First-principles data

| crystal | symmetry | system | expt. | method | remark | result |
|---|---|---|---|---|---|---|
| stannite HgCu<sub>2</sub>GeS<sub>4</sub> | I-42m, tetragonal | under biaxial strain of +1% in the (110) plane | unstrained HgCu2GeS4 (I-42m): volume 19.84 Å³/atom (diffraction) | GAM | - | volume 22 Å³/atom |
| AlY<sub>2</sub>Si<sub>3</sub> | Imm2, orthorhombic | - | - | r2SCAN meta-GGA | - | resistivity at 300 K 29 μΩ cm |
| ordered Cd<sub>0.5</sub>Zn<sub>0.5</sub>Te | Pmm2, orthorhombic | under biaxial strain of -2% in the (001) plane | - | DFT (PBEsol) | - | lowest optical phonon at the zone centre (negative if imaginary) 26.46 cm⁻¹ |
| ordered Rb<sub>0.5</sub>K<sub>0.5</sub>NaSe<sub>0.25</sub>S<sub>0.75</sub> | I4mm, tetragonal | - | - | DFT (PBEsol) | - | static dielectric constant 9 |
| Mg5S2Te3 | I-4m2 | - | - | r2SCAN meta-GGA | - | electron effective mass 0.24 m_e |
| Al2CO | R-3m | - | - | optB86b-vdW | doubtful: it includes the strain energy of another functional's geometry | formation energy -1.4 eV/atom |
| Al<sub>4</sub>Ta<sub>2</sub>Zr | I4/mmm, tetragonal | - | - | SevenNet-0 (machine-learned potential) | - | formation energy -0.3 eV/atom |
| Ga<sub>2</sub>AuLa | R-3m, rhombohedral | - | - | HSE06 hybrid DFT | - | lowest optical phonon at the zone centre (negative if imaginary) 71.03 cm⁻¹ |
| ordered In<sub>0.6</sub>Al<sub>0.4</sub>P<sub>0.8</sub>Sb<sub>0.2</sub> | Imm2, orthorhombic | - | - | DFT (PBEsol) | - | formation energy -0.3 eV/atom |
| Al<sub>2</sub>GaIn<sub>3</sub>N<sub>6</sub> | P3m1, trigonal | under biaxial strain of -2.4% in the (0001) plane | - | optPBE-vdW | - | volume 13 Å³/atom |
| SnHfSe<sub>2</sub>Te<sub>2</sub> | Pm, monoclinic | - | - | rVV10 | - | lowest optical phonon at the zone centre (negative if imaginary) 46.74 cm⁻¹ |
| B<sub>3</sub>N<sub>2</sub>P | C222, orthorhombic | - | - | GFN1-xTB (tight binding) | - | lowest optical phonon at the zone centre (negative if imaginary) 353.5 cm⁻¹ |
| Fe<sub>3</sub>TiTaSc | I4/mmm, tetragonal | - | - | HSE06 hybrid DFT | - | volume 14 Å³/atom |
| 3R-NbS<sub>2</sub> | - | applied [11-20]–[1-100] shear of +0.75% | - | vdW-DF3-opt2 | - | density of states within about 0.2 eV of the Fermi level 0.935 states/eV per atom; mean Fermi velocity 2.285 10⁵ m/s; energy relative to the unstrained cell 0.196 meV/atom; shear stress 0.433 GPa |
| MgSn<sub>3</sub>O<sub>4</sub> | Amm2, orthorhombic | applied [010]–[100] shear of +4.5% | - | optB88-vdW | - | energy relative to the unstrained cell 9.275 meV/atom; shear stress 3.651 GPa |
| ZnFe<sub>2</sub>MnN | P4/mmm, tetragonal | - | - | N12 | without LO-TO splitting | highest zone-center phonon 594 cm-1 |